Calculated properties

According to r2SCAN, BiVO4 in Pbcn has an energy of formation of -2.11 eV per atom.
According to r2SCAN, Mg6Cu16Si7 in Fm-3m has an energy of formation of -0.19 eV per atom.
According to r²SCAN+rVV10, PbBi6O12 in R-3 has an energy of formation of -1.17 eV per atom.
According to r2SCAN, Y5Re2O12 in C2/m has an energy of formation of -3.18 eV per atom.
At the r2SCAN level, Er4CdS2 in Cmcm shows an energy of formation of -1.42 eV per atom.
According to HSE06, In4Se3 in Pnnm has an energy of formation of -0.52 eV per atom.
At the r2SCAN level, Hf2Pd3Cu in P4mm shows an energy of formation of -0.70 eV per atom.
At the r²SCAN+rVV10 level, alpha-Li3AlH6 shows an energy of formation of -0.35 eV per atom. Experiment gives it a formation enthalpy of -311 kJ/mol (most negative of the experimental literature values in a review).
At the r2SCAN level, W3B in Cmcm shows an energy of formation of -0.12 eV per atom.
According to r2SCAN, Y3As2Te in P-3m1 has an energy of formation of -1.79 eV per atom.
At the r2SCAN level, Sc4Ti3O12 in P-1 shows an energy of formation of -3.61 eV per atom.
According to r2SCAN, Ca2RuIrO6 in P21/c has an energy of formation of -1.99 eV per atom.
According to r²SCAN+rVV10, nevskite (BiSe) has an energy of formation of -0.36 eV per atom. In experiments on it, the formation enthalpy is -0.249 eV/atom (298.15 K, direct synthesis calorimetry).
At the r²SCAN+U level, Fe17O18 in P-1 shows an energy of formation of -1.45 eV per atom.
According to r²SCAN+rVV10, LiSr2Ge3 in Fmmm has an energy of formation of -0.66 eV per atom.
According to r²SCAN+rVV10, Sc4GeTe3 in Cmmm has an energy of formation of -1.29 eV per atom.
At the r2SCAN level, SrCdBi2 in I4/mmm shows an energy of formation of -0.58 eV per atom.
According to r²SCANh, CaLaMgTaO6 in P21 has an energy of formation of -3.42 eV per atom.
At the r2SCAN level, LaPdCd in P-62m shows an energy of formation of -0.73 eV per atom.
According to r2SCAN, Y2Sc2Tl2O in I4/mmm has an energy of formation of -1.32 eV per atom.
At the r2SCAN level, Pa3Ru9B2 in P-3m1 shows an energy of formation of -0.61 eV per atom.
According to r²SCAN+rVV10, Hf3GeO8 in I-42m has an energy of formation of -3.37 eV per atom.
According to r2SCAN, SrAuP in P63/mmc has an energy of formation of -1.05 eV per atom.
According to r2SCAN, Co2Al9 in P21/c has an energy of formation of -0.28 eV per atom. Experiment gives it a formation enthalpy of -79.2 kcal/mol (298 K).
According to r²SCAN+U, Sr2MnSbO6 in I4/m has an energy of formation of -2.53 eV per atom.
At the r2SCAN level, Ti3In2N in P4132 shows an energy of formation of -0.69 eV per atom.
At the r2SCAN level, TaSbO4 in Pnna shows an energy of formation of -2.42 eV per atom.
At the r²SCAN+rVV10 level, AgZn2InTe4 in I-4 shows an energy of formation of -0.42 eV per atom.
At the r2SCAN level, defect zinc-blende Si3P4 shows an energy of formation of -0.14 eV per atom.
According to r2SCAN, Hf3FeCo8 in R3m has an energy of formation of -0.22 eV per atom.
According to r²SCAN+rVV10, Rh4In3Ga in Im-3m has an energy of formation of -0.54 eV per atom.
At the r2SCAN level, Ba3Rh3Tl in Cmcm shows an energy of formation of -0.29 eV per atom.